## alpha-LiFeO2-type lithium indate, -1.2% biaxial strain in the (001) plane
HSE06@PBE results
calculated band gap: 3.03 eV
observed: LiInO2 (I41/amd): optical gap 4.0 eV (from a Tauc plot, at an unstated temperature, by diffuse reflectance, on a powder)

## sodium manganese orthosilicate (space group Pmn2_1, No. 31)
PBE+U results
heat of formation: -2.52 eV atom⁻¹

## GaInN2 (space group P-4m2)
PET-OMat-S (machine-learned potential) results
heat of formation: -0.19 eV atom⁻¹

## ZrNbO4 (space group P-4m2)
optB88-vdW results
D(E) averaged from about 0.2 eV below to about 0.2 eV above E_F: 0.660 states/eV per atom

## ordered Al0.75Ga0.25N (space group P3m1, No. 156), at 3 GPa
PBE results
unit cell dimension a: 3.135 angstrom
unit-cell edge length c: 20.21 angstrom
ρ: 3.992 g/cm^3
mean nearest-neighbour distance: 1.904 angstrom
minimum first-shell coordination distance d_min of Al: 1.900 angstrom
maximum first-shell bond length around aluminum: 1.903 angstrom

## Ge3Si (space group R3m), +1.2% biaxial strain in the (11-20) plane
PBE results
lowest optical phonon frequency at Γ (imaginary shown as negative): 70.37 cm⁻¹

## WNbS3Te (space group P-6m2, No. 187)
PBE+D3(BJ) results
volume: 19.3 Å³/atom

## aluminum orthotantalate (space group Cmmm, No. 65)
HSE06 results
calculated band gap: 3.36 eV

## Li2AgSb (space group Cmcm, No. 63), +2.4% biaxial strain in the (001) plane
LDA results
remark: without LO-TO splitting
ω_max(Γ): 381 cm⁻¹

## barium aluminum tantalate (space group Fm-3m, No. 225)
LDA results
electron effective mass m*: 0.81 m_0

## ZnTaSbO6 (space group F-43m)
SevenNet-0+D3(BJ) (machine-learned potential) results
volume: 13.4 Å³/atom

## ordered In0.75Ga0.25As (space group Pm, No. 6)
LDA results
heat of formation: -0.21 eV atom⁻¹

## Li5GdO4 (space group Pmmn, No. 59)
PBE+U results
unit cell dimension a: 6.468 angstrom
b: 8.100 angstrom
unit-cell edge length c: 4.740 angstrom

## α-mercury(II) sulfide
rev-vdW-DF2 results
calculated minimum direct band gap: 1.084 eV
observed: band gap 2.03 eV (α, direct)

## ScAuGe (space group P63mc)
PET-MAD-S 1.6 (machine-learned potential) results
volume: 18.7 Å³/atom
observed: volume 18.34 Å³/atom (diffraction)

## Mg2PBr (space group R3m, No. 160)
vdW-DF-cx results
G_Hill: 9.93 GPa
Hill-averaged Young's modulus: 26.77 GPa
elastic constant C11: 63.30 GPa
elastic constant C12: 37.03 GPa
elastic constant C13: 13.32 GPa

## CdZnSn2O6 (space group R3, No. 146)
PBEsol results
electron effective mass m*: 0.16 m_0

## FeNi (space group R-3m)
PBEsol results
total magnetic moment per atom: 1.55 μB per atom
observed: Fe0.5Ni0.5 (alloy, Fm-3m): saturation moment per atom 1.56 μB (single crystal, 300 K, disordered, volume magnetization)

## PbCdO2 (space group P4/nmm, No. 129)
HSE06@PBE results
calculated band gap: 2.35 eV

## GdPt2AgZn2 (space group Imm2), +1.2% biaxial strain in the (001) plane
PBE results
volume: 17.9 Å³/atom

## CeAu4Si2 (space group Cmmm, No. 65), +3% biaxial strain in the (100) plane
r2SCAN results
total magnetic moment per atom: 0.14 μB per atom

## LiCa3VO6 (space group R-3c, No. 167)
PBE+U results
unit cell dimension a: 9.208 angstrom
unit-cell edge length c: 10.67 angstrom

## rock-salt vanadium(IV) carbide
LDA results
volume: 8.6 Å³/atom
observed: volume 9.14 Å³/atom (diffraction)

## SbAlPAs (space group P3m1, No. 156)
PBEsol results
heat of formation: -0.05 eV atom⁻¹

## fluorite-type lutetium dihydride (space group Fm-3m, No. 225)
PBEsol results
ρ: 9.611 g/cm^3
mean nearest-neighbour distance: 2.149 angstrom
unit cell dimension a: 4.964 angstrom
average distance from the Lu site to its 8 nearest neighbors: 2.149 angstrom
observed: density 9.22 g/cm³ (fluorite), a = 5.033 Å (cubic fluorite-type, powder)

## Ag3Cu3Sn2 (space group Amm2, No. 38)
PBEsol results
maximum first-shell bond length around silver: 3.067 angstrom

## HgBe4Te5 (space group I-4, No. 82)
PBEsol results
electron effective mass m*: 0.44 m_0

## LiNb2AgO6 (space group R32, No. 155), +2% uniaxial strain along [0001]
PBEsol results
average strain perpendicular to the loading direction: -0.666 %

## PbSi7 (space group Pm)
PBEsol results
G_Hill: 42.73 GPa
Hill-averaged Young's modulus: 108.6 GPa
Poisson's ratio ν_H in the Hill approximation: 0.271
longitudinal acoustic velocity (polycrystalline average): 5.961 km/s
S-wave velocity of the polycrystalline material: 3.342 km/s
elastic Debye temperature θ_D: 395.8 K

## Y2In3AlN6 (space group Pmm2, No. 25), at 4 GPa
AM05 results
remark: doubtful: the gap is so narrow that the bands may be crossed or inverted
calculated band gap: 0.13 eV

## antiperovskite Ca3NSb, on the lattice of Ca3NBi
GLLB-SC results
calculated minimum direct band gap: 1.704 eV

## RuNiCuAl (space group P4mm, No. 99)
PBEsol results
heat of formation: -0.08 eV atom⁻¹